Q: What does r2SCAN+D3(BJ) give for tetragonal Mg4Cl3FAt4 (I-42m)?
A: The V/N is 27.4 Å³/atom.

Q: What does GGA-PBEsol give for hexagonal SrTe (P63/mmc)?
A: The V/N is 36.7 Å³/atom.

Experiment gives unstrained K3AlP2 (P-1) a volume of 29.67 Å³/atom (diffraction).
Task: estimate the GGA-PBEsol result for K3AlP2 (Ibam) (+2.4% biaxial strain in the (001) plane).
Answer: V/N 29.4 Å³/atom

Task: estimate the PET-OMat-S (machine-learned potential) result for NbWRuCu (Pmm2).
Answer: V/N 15.1 Å³/atom

Task: estimate the PET-OMAD-S+D3(BJ) (machine-learned potential) result for Mo3S2SeTe3 (Cm).
Answer: V/N 19.8 Å³/atom

Q: What does GGA-PBEsol give for orthorhombic MgZn2SSe2 (Cmc21)?
A: The V/N is 22.5 Å³/atom.

Task: estimate the optPBE-vdW result for trigonal HfZrMoTe6 (P3m1).
Answer: V/N 29.8 Å³/atom

Q: What does WC give for trigonal HgZn5S6 (P3m1)?
A: The V/N is 20.2 Å³/atom.